Computed values

* BaCr10S16 (P-1): r²SCAN shear modulus 38.8 GPa, Young's modulus 96.1 GPa, Poisson ratio 0.24, density 3.79 g/cm³, hydrostatic bulk modulus 59.7 GPa, universal anisotropy index 0.40
* CuPdSbS3 (P212121): r²SCAN shear modulus 23.8 GPa, Young's modulus 62.5 GPa, Poisson ratio 0.31, density 5.35 g/cm³, hydrostatic bulk modulus 52.4 GPa, universal anisotropy index 0.65
* RhPdZn4 (C2/m): r²SCAN shear modulus 43.8 GPa, Young's modulus 120 GPa, Poisson ratio 0.36, density 9.49 g/cm³, hydrostatic bulk modulus 147 GPa, universal anisotropy index 2.7
* Ni$_{3}$Zn$_{2}$Sn$_{2}$ (R3m, #160): r²SCAN shear modulus 34.0 GPa, Young's modulus 93.8 GPa, Poisson ratio 0.38, density 8.70 g/cm³, hydrostatic bulk modulus 131 GPa, universal anisotropy index 4.1
* LaCrO3 (Pnma): r2SCAN+U shear modulus 98.8 GPa, Young's modulus 252 GPa, Poisson ratio 0.27, density 6.73 g/cm³, hydrostatic bulk modulus 184 GPa, universal anisotropy index 0.08 [experiment: density = 6.773 g/cm³ (perovskite, from unit-cell volume), bulk modulus = 188 GPa (high-pressure neutron powder diffraction at room temperature)]
* C$_{16}$H$_{6}$O$_{10}$Ti$_{2}$ (I4$_{1}$22, #98): r2SCAN+rVV10 shear modulus 13.1 GPa, Young's modulus 35.5 GPa, Poisson ratio 0.35, density 1.11 g/cm³, hydrostatic bulk modulus 38.4 GPa, universal anisotropy index 27
* CrAsO4 (Cmcm): r2SCAN+U shear modulus 69.3 GPa, Young's modulus 173 GPa, Poisson ratio 0.25, density 4.75 g/cm³, hydrostatic bulk modulus 109 GPa, universal anisotropy index 0.73
* YPd$_{6}$In (P4/mmm, #123): r²SCAN shear modulus 46.1 GPa, Young's modulus 125 GPa, Poisson ratio 0.36, density 10.5 g/cm³, hydrostatic bulk modulus 147 GPa, universal anisotropy index 1.6
* Ni2ZnSi (P4/mmm): r²SCAN shear modulus 69.8 GPa, Young's modulus 185 GPa, Poisson ratio 0.33, density 7.77 g/cm³, hydrostatic bulk modulus 179 GPa, universal anisotropy index 1.2
* CaV2B6 (Immm): r²SCAN shear modulus 174 GPa, Young's modulus 408 GPa, Poisson ratio 0.17, density 3.95 g/cm³, hydrostatic bulk modulus 207 GPa, universal anisotropy index 0.25
* Mg$_{3}$GaSn$_{4}$ (Pmmm, #47): r²SCAN shear modulus 8.7 GPa, Young's modulus 24.7 GPa, Poisson ratio 0.42, density 5.50 g/cm³, hydrostatic bulk modulus 51.1 GPa, universal anisotropy index 1.2
* La$_{2}$NiGaSe$_{5}$ (Cmc2$_{1}$, #36): r²SCAN shear modulus 28.5 GPa, Young's modulus 72.3 GPa, Poisson ratio 0.27, density 5.97 g/cm³, hydrostatic bulk modulus 48.9 GPa, universal anisotropy index 0.50
* Sr$_{4}$AlSb$_{4}$ (P4$_{2}$/nmc, #137): r2SCAN+rVV10 shear modulus 17.3 GPa, Young's modulus 45.0 GPa, Poisson ratio 0.30, density 4.59 g/cm³, hydrostatic bulk modulus 37.9 GPa, universal anisotropy index 0.93
* CaScInGa (P4mm, #99): r²SCAN shear modulus 29.6 GPa, Young's modulus 75.2 GPa, Poisson ratio 0.27, density 4.84 g/cm³, hydrostatic bulk modulus 54.7 GPa, universal anisotropy index 2.8
* antimonyl chloride (P2$_{1}$/c, #14): r²SCAN shear modulus 11.1 GPa, Young's modulus 27.1 GPa, Poisson ratio 0.22, density 4.17 g/cm³, hydrostatic bulk modulus 15.7 GPa, universal anisotropy index 1.6 [experiment: density = 4.36 g/cm³ (single crystal, X-ray density from cell, X-ray diffraction)]
* CuZnSe$_{2}$ (R3m, #160): r²SCAN shear modulus 22.1 GPa, Young's modulus 60.1 GPa, Poisson ratio 0.36, density 5.57 g/cm³, hydrostatic bulk modulus 69.6 GPa, universal anisotropy index 1.1